r2SCAN gives the (0001) face of Pt2Sn3 (P63/mmc) (6.5 Å slab) (remark: doubtful) an electronic DOS in a window of about ±0.2 eV centered on the Fermi energy of 0.429 states/eV per atom.
PBEsol predicts that a neutral silicon vacancy defect (site 3 of 4) in SnSi4C5 (P3m1) (periodic cell with 30 atoms) (remark: doubtful: the moment doesn't fit the electron count, so bands are partly filled on this k-mesh) has a total spin magnetic moment of the cell of 0.723 Bohr magnetons and a highest spin magnetic moment among all atomic sites of 0.278 Bohr magnetons.
r2SCAN gives the (001) face of TaSTe (F-43m) (16.0 Å slab) (remark: doubtful: it includes the strain energy of another functional's geometry) an E_surf of 0.27 J/m2.
revPBE+D3(BJ) predicts that an ultrathin sheet of PbSnO2 (P4/nmm) (1L nanosheet) has a calculated VBM–CBM gap of 2.74 eV.
r2SCAN predicts that ST12 silicon has a lattice constant a of 5.668 angstrom, a lattice constant c of 6.844 angstrom, a theoretical density of 2.546 g/cm3, an average distance from each atom to its closest neighbor of 2.365 angstrom and a mean Si–neighbor distance (4 nearest neighbors) of 2.375 angstrom. In the lab, Si (P43212) shows a = 5.67, c = 6.79 Å (nanostructure, selected-area electron diffraction). In the lab, Si (diamond, Fd-3m) shows a density of 2.329 g/cm³ (300 K).
LDA gives a neutral sulfur vacancy defect (next to 4 Hg) in Hg2Zn3S2Te3 (Cm) (periodic cell with 30 atoms) (remark: doubtful) a total spin magnetic moment of the cell of 0.171 Bohr magnetons and a highest spin magnetic moment among all atomic sites of 0.013 Bohr magnetons.
HSE06@PBE predicts that nitrogen-site carbon (site 4 of 8) in GeSi2N4 (Pm) (6.25% C doping) has a calculated max. energy gap near EF of 2.518 eV, a calculated HOMO-LUMO gap of 1.826 eV, a total spin magnetic moment of the cell of 1 Bohr magnetons and a highest spin magnetic moment among all atomic sites of 0.227 Bohr magnetons.
PBE predicts that NaCl-type barium monoxide has a harmonic mean of the directional hole effective masses of 1.071 m0.
PBE predicts that a (110) film of In (about 15 Å thick, with Sb for the outermost In) has an electronic DOS in a window of about ±0.2 eV centered on the Fermi energy of 0.577 states/eV per atom.
rVV10 predicts that PdPtSe4O10 (P-1) has a mean Pd–neighbor distance (4 nearest neighbors) of 2.063 angstrom.
HSE06@PBE predicts that an ultrathin sheet of Sn3PtSe8 (C2/m) (1L nanosheet) has an electron affinity (EA) of 4.78 eV.
r2SCAN gives the (0001) face of HfTi3 (P63/mmc) (4.7 Å slab) an electronic DOS in a window of about ±0.2 eV centered on the Fermi energy of 1.645 states/eV per atom.